Calculated properties

Within PBEsol0, In₃Al₂P₂Sb₃ [R3m] ((0001) biaxial strain, ε = -3%) is found to have an atomic volume of 26.9 Å³/atom.

Within PET-OMat-S (machine-learned potential), YAu [Cmcm] is found to have an atomic volume of 24.0 Å³/atom. Experimentally, YAu (Pm-3m) has a volume of 22.54 Å³/atom (diffraction).

Ag2SnSb [Fm-3m] was studied in DFT-PBEsol, where its atomic volume equals 21.6 Å³/atom.

kotulskite (palladium monotelluride) [P6₃/mmc] (under uniaxial strain of -2.25% in the [0001] direction) was studied in DFT-r2SCAN, where its atomic volume equals 21.6 Å³/atom. Experiment gives unstrained PdTe (P63/mmc) a volume of 21.17 Å³/atom (diffraction).

Al₅P₃As₂ [Imm2] was studied in optB88-vdW, where its atomic volume equals 21.8 Å³/atom.

Within r2SCAN+D3(BJ)-ATM, InGa3P4 [Pm] (at 3 GPa) is found to have an atomic volume of 20.6 Å³/atom.

AsGa3N4 [R3m] was studied in r2SCAN+D3(BJ)-ATM, where its atomic volume equals 12.4 Å³/atom.

Within MS0, KTlIn2F4 [Pm] is found to have an atomic volume of 19.7 Å³/atom.

Within DFT-HSE06, HfNbBN [R3m] is found to have an atomic volume of 12.0 Å³/atom.

Within r2SCAN+rVV10, Cd2Zn3SSe4 [R3m] (-1.5% biaxial strain in the (11-20) plane) is found to have an atomic volume of 23.7 Å³/atom.

Within DFT-PBEsol, CaAg₂SnTe₄ [I4̄2m] is found to have an atomic volume of 34.7 Å³/atom.

PbRuTeO₆ [P312] (under 5 GPa pressure) was studied in DFT-HSE06, where its atomic volume equals 13.6 Å³/atom.

RbCs2Bi [Fm-3m] was studied in DFT (LDA), where its atomic volume equals 44.6 Å³/atom.

1T-tin(IV) selenide [P3̄m1] was studied in optB88-vdW, where its atomic volume equals 27.4 Å³/atom. In the lab, it shows a volume of 25.73 Å³/atom (diffraction).

Na₃Mg₂BiO₆ [C2/m] was studied in MACE-MPA-0 (machine-learned potential), where its atomic volume equals 12.1 Å³/atom.

Cd₃ZnO₄ [Pm] was studied in BLYP, where its atomic volume equals 16.4 Å³/atom.

CaMgSbH [P4/nmm] was studied in PET-OMAD-S (machine-learned potential), where its atomic volume equals 20.3 Å³/atom.

Within MS1, Zr₂Ta₃Nb₃O₁₂ [P1] is found to have an atomic volume of 14.1 Å³/atom.

Within DFT-r2SCAN, Cd₂PtAg [P4/mmm] is found to have an atomic volume of 17.8 Å³/atom.

Within PET-OMat-S (machine-learned potential), Ti3Mo3N4 [P4mm] is found to have an atomic volume of 11.1 Å³/atom.

Within r2SCAN+D3(BJ), In₃Ga₂As₄P [Cm] is found to have an atomic volume of 25.2 Å³/atom.

Cu₂AlSi₂ [P3̄m1] was studied in OFR2, where its atomic volume equals 14.5 Å³/atom.

Within PET-OMat-S (machine-learned potential), L-Mg₂NF ((110) biaxial strain, ε = +2%) is found to have an atomic volume of 11.7 Å³/atom. Experiment gives unstrained Mg2NF (I41/amd) a volume of 11.00 Å³/atom (diffraction).

Within DFT-r2SCAN, GaAlN2 [Pmn21] (-3% biaxial strain in the (001) plane) is found to have an atomic volume of 10.4 Å³/atom.